Simulation summary

PBEsol gives ordered Ta0.5Nb0.5N (space group P-6m2) (remark: doubtful: it includes the strain energy of another functional's geometry) a ΔE_f of -1.31 eV atom⁻¹.

MS2 gives a sheet of NiSBr an electronic DOS in a window of about ±0.2 eV centered on the Fermi energy of 0.367 states/eV per atom.

PET-MAD-S 1.6+D3(BJ) (machine-learned potential) gives ordered WS1.75Se0.25 (space group P3m1) ((0001) biaxial strain, ε = -0.5%) an energy relative to the unstrained structure of 0.928 meV atom⁻¹ and a mean in-plane stress (negative in compression) of -1.619 GPa.

WC gives GaAl3PAs3 (space group Cm) (+1.6% uniaxial strain along [010], other dimensions held) a calculated bandgap energy of 1.29 eV.

PBEsol predicts that MgGeNP (space group P3m1) (+2% [11-20] uniaxial strain) has a frequency of the lowest Γ-point optical mode (negative values denote imaginary frequencies) of 135.0 cm-1, an orientationally averaged electronic relative permittivity ε_r,∞ of 8.091 and a n_∞ (orientational average) of 2.845.

PBE predicts that WMoO6 (space group P21/m) (-2% uniaxial strain along [001]) has a hole effective mass (harmonic mean over directions) of 1.738 m_e.

LDA gives Tl2AgTiF6 (space group Fm-3m) (+1.5% biaxial strain in the (001) plane) (remark: doubtful) an electronic DOS in a window of about ±0.2 eV centered on the Fermi energy of 0.665 states/eV per atom.

PET-OMAD-S (machine-learned potential) gives Ag6AsPS6 (space group R3) a V/N of 20.2 Å3/atom.

rev-vdW-DF2 gives ordered W0.5Mo0.5Te2 (space group P-6m2) ((0001) biaxial strain, ε = +3%) a cell parameter a of 3.641 angstrom, a c lattice constant of 13.88 angstrom, a calculated density of 8.234 g/cm³, an average nearest-neighbor distance ⟨d_NN⟩ of 2.755 angstrom, a minimum distance from W to its nearest neighbors of 2.756 angstrom and a d_max from W to its first coordination shell of 2.756 angstrom.

PBEsol gives TaNbSe5 (space group Cm) a ΔE_f of -0.37 eV atom⁻¹.

PBEsol predicts that Ge5SiN8 (space group I-4) (-0.5% biaxial strain in the (001) plane) has a CBM effective mass of 0.25 m_e.

PBEsol predicts that ordered Cd0.25Zn0.75O (space group Cm) (remark: doubtful: the gap is so narrow that the bands may be inverted) has a CBM effective mass of 0.07 m_e.

r2SCAN gives PbCdSe2 (space group R-3m) ((0001) biaxial strain, ε = +1.5%) a strain perpendicular to the (0001) plane of -1.473 %.

SevenNet-l3i5+D3(BJ) (machine-learned potential) predicts that YSc5In2N8 (space group R3m) has a B_0 of 192 GPa.

PBEsol predicts that tetragonal LiH2N ((110) biaxial strain, ε = -3%) has a frequency of the lowest Γ-point optical mode (negative values denote imaginary frequencies) of 95.46 cm-1, an orientationally averaged electronic relative permittivity ε_r,∞ of 2.869 and a n_∞ (orientational average) of 1.694.

GFN1-xTB (tight binding) predicts that Bi2Te3 (space group R-3m) has a V/N of 30.3 Å3/atom. Experimentally, it has a volume of 33.87 Å³/atom (diffraction).